Calculated properties

DFT (r2SCAN) predicts that PtSiGe (Imma) has an average DOS within approximately ±0.4 eV of the Fermi level of 0.290 states/eV per atom and a relative energy vs. P4/nmm ordering of 17.85 meV per atom. DFT (r2SCAN) gives Ge3Bi6SbAs2 (No. 12) a heat of formation of 0.2 eV per atom. DFT-PBEsol predicts that HfAg2Rb2Se4 (No. 21) (lattice fixed to that of Rb2Ag2HfS4) has a θD from elastic constants of 189.0 K. hybrid DFT (HSE06) gives HfPb2O4 (No. 139) a density ρ of 10.14 g cm⁻³, a mean nearest-neighbor separation of 2.152 angstrom, a unit-cell parameter a of 4.101 angstrom, a lattice parameter c of 12.80 angstrom and a ⟨dNN⟩ (Pb site, 9-fold coordination) of 2.808 angstrom. hybrid DFT (HSE06) gives Cd5ZrSc4 (No. 123) a K0 of 76 GPa. SevenNet-0 (machine-learned potential) predicts that ZrAg2Ba2Se4S (No. 8) (remark: without LO-TO splitting) has a highest-frequency Γ mode without LO–TO splitting of 228 cm^-1. PET-OMat-S (machine-learned potential) gives Ga6AsP5 (No. 21) ([010] axis strained uniaxially by -0.8%) a strain energy per atom of 0.389 meV per atom and a σ_uniaxial (tensile > 0) of -0.703 GPa. PET-MAD-S 1.6 (machine-learned potential) gives TlSc2Se (No. 160) (remark: without LO-TO splitting) a highest-frequency Γ mode without LO–TO splitting of 252 cm^-1. vdW-DF-cx predicts that V3B2 (No. 127) (-0.8% isotropic strain within the (001) plane) has a R(589 nm) of 53.45 %, a refractive index at 589 nm of 3.809, an extinction coefficient k at 589 nm of 3.100, a refractive index at 193 nm of 1.400 and an extinction coefficient k at 193 nm of 2.631. PBEsol+SOC predicts that PbFCl-type GdOCl has a net spin moment of 2.3 μB per atom. DFT (r2SCAN) gives NbHf3O8 (No. 65) a mean atomic volume of 11 Å³ per atom. MS2 gives C10H4N2S2 (No. 2) (-0.5% isotropic strain within the (010) plane) a calculated smallest direct gap of 2.363 eV. hybrid DFT (HSE06) predicts that Sn3NiRh2La3 (No. 189) has a calculated energy band gap of 0.0 eV. EAM (force field) gives Co6Ta7 (No. 166) (-1% isotropic strain within the (0001) plane) a strain energy per atom of 2.594 meV per atom and a mean in-plane stress (negative in compression) of -2.899 GPa. MACE-MPA-0 (machine-learned potential) predicts that WHfCSi (No. 160) has a Hill-averaged shear modulus GH of 62.01 GPa, a Hill-averaged Young's modulus of 162.0 GPa, an elastic stiffness constant C11 of 276.7 GPa, an elastic stiffness constant C12 of 104.6 GPa, an elastic stiffness constant C13 of 88.63 GPa and an elastic stiffness constant C33 of 175.4 GPa. hybrid DFT (HSE06) gives CrNb3 (No. 194) a heat of formation of 0.4 eV per atom. DFT (LDA) gives ScAgSeTe (No. 160) (remark: doubtful: the gap is so narrow that the bands may be inverted) a harmonic mean of the directional hole effective masses of 0.183 m_0. HISS predicts that U3Si (I4/mcm) (remark: doubtful: the average over energy may be far from the value at the Fermi level itself, and can even change the other way) has an average DOS within approximately ±0.2 eV of the Fermi level of 0.815 states/eV per atom. hybrid DFT (HSE06) predicts that beta-MoSi2 (No. 180) ([0001] axis strained uniaxially by -1.5%) has a mean atomic volume of 13 Å³ per atom. In the lab, unstrained MoSi2 (I4/mmm) shows a volume of 13.42 Å³/atom (diffraction). DFT (r2SCAN) predicts that Y4GeSe3 (P2/c) has a heat of formation of -1.9 eV per atom. SevenNet-l3i5+D3(BJ) (machine-learned potential) predicts that AlKTe2 (No. 140) has a θD from elastic constants of 183.9 K. optB86b-vdW gives W3TiS7Te (No. 156) an average DOS within approximately ±0.4 eV of the Fermi level of 0.184 states/eV per atom. optB88-vdW predicts that Pt4YCa3 (No. 139) ([001] axis strained uniaxially by -0.75%) has an average DOS within approximately ±0.2 eV of the Fermi level of 0.308 states/eV per atom. DFT-PBEsol predicts that VIrCoNi (Pmmm) has a density ρ of 12.77 g cm⁻³, a mean nearest-neighbor separation of 2.538 angstrom, a unit-cell parameter a of 3.547 angstrom, a b-axis length of 3.630 angstrom, a lattice parameter c of 3.644 angstrom and a ⟨dNN⟩ (Ir site, 12-fold coordination) of 2.551 angstrom.